CuCa2O3 [Immm, no. 71] was studied in vdW-DF3-opt2, where its speed of sound for longitudinal waves equals 7.02 km s⁻¹, its transverse sound speed c_T equals 3.98 km s⁻¹ and its Debye temperature θ_D equals 558 K. Measurements on it find a Debye temperature of 521 K (single crystal, calorimetric, heat capacity).
Within optB86b-vdW, B1 NbC is found to have a speed of sound for longitudinal waves of 8.70 km s⁻¹, a transverse sound speed c_T of 5.19 km s⁻¹ and a Debye temperature θ_D of 760 K. Experimentally, it has a Debye temperature of 742 K (from elastic constants, per gram-atom basis, average or preferred value).
Al3Pd2Sm [P6/mmm, no. 191] was studied in revPBE+D3, where its speed of sound for longitudinal waves equals 5.55 km s⁻¹, its transverse sound speed c_T equals 3.16 km s⁻¹ and its Debye temperature θ_D equals 405 K.
Within AM05, La3Se4 [I-43d] is found to have a speed of sound for longitudinal waves of 4.08 km s⁻¹, a transverse sound speed c_T of 2.15 km s⁻¹ and a Debye temperature θ_D of 243 K. Measurements on La3Se4 (I-43d) find a Debye temperature of 195 K (calorimetric).
Within revPBE+D3, NbFeSb [F-43m] is found to have a speed of sound for longitudinal waves of 5.90 km s⁻¹, a transverse sound speed c_T of 3.23 km s⁻¹ and a Debye temperature θ_D of 416 K. When NbFeSb (F-43m) is measured, the Debye temperature is 375 K (polycrystal, calorimetric, C/T vs T² fit below 11 K).
In3Yb [Pm-3m, no. 221] was studied in rev-vdW-DF2, where its speed of sound for longitudinal waves equals 3.10 km s⁻¹, its transverse sound speed c_T equals 1.81 km s⁻¹ and its Debye temperature θ_D equals 205 K.
pyrite-type NiSe2 was studied in revPBE, where its speed of sound for longitudinal waves equals 4.15 km s⁻¹, its transverse sound speed c_T equals 2.26 km s⁻¹ and its Debye temperature θ_D equals 287 K. Experimentally, NiSe2 (Pa-3) has a Debye temperature of 297 K (calorimetric).
Within MS2, cubic Si3N4 is found to have a speed of sound for longitudinal waves of 13.0 km s⁻¹, a transverse sound speed c_T of 8.16 km s⁻¹ and a Debye temperature θ_D of 1311 K. Experiment gives Si3N4 (Fd-3m) a longitudinal speed of sound of 12.55 km/s (cubic spinel (gamma), ceramic, Brillouin scattering) and a transverse speed of sound of 7.84 km/s (cubic spinel (gamma), ceramic, Brillouin scattering). Experiment gives Si3N4 (amorphous) a Debye temperature of 985 K.
A15 IrNb3 was studied in vdW-DF3-opt2, where its speed of sound for longitudinal waves equals 5.67 km s⁻¹, its transverse sound speed c_T equals 3.00 km s⁻¹ and its Debye temperature θ_D equals 385 K. Experiment gives it a Debye temperature of 377 K (A15).
Within PBE+D3, Ga3Fe [P42/mnm, no. 136] is found to have a speed of sound for longitudinal waves of 5.45 km s⁻¹, a transverse sound speed c_T of 3.20 km s⁻¹ and a Debye temperature θ_D of 420 K. Experimentally, it has a Debye temperature of 382 K (single crystal, calorimetric, T^3 term of heat capacity below 3 K).
C40 VSi2 was studied in r²SCAN+D3, where its speed of sound for longitudinal waves equals 9.37 km s⁻¹, its transverse sound speed c_T equals 5.94 km s⁻¹ and its Debye temperature θ_D equals 843 K. In experiments on VSi2 (P6422), the longitudinal speed of sound is 8.757 km/s (ultrasonic), the transverse speed of sound is 5.535 km/s (ultrasonic) and the Debye temperature is 660 K (calorimetric, low-temperature specific heat).
Within BEEF-vdW, β-Mg2Si is found to have a speed of sound for longitudinal waves of 7.62 km s⁻¹, a transverse sound speed c_T of 4.91 km s⁻¹ and a Debye temperature θ_D of 578 K. When Mg2Si (Fm-3m) is measured, the Debye temperature is 398 K.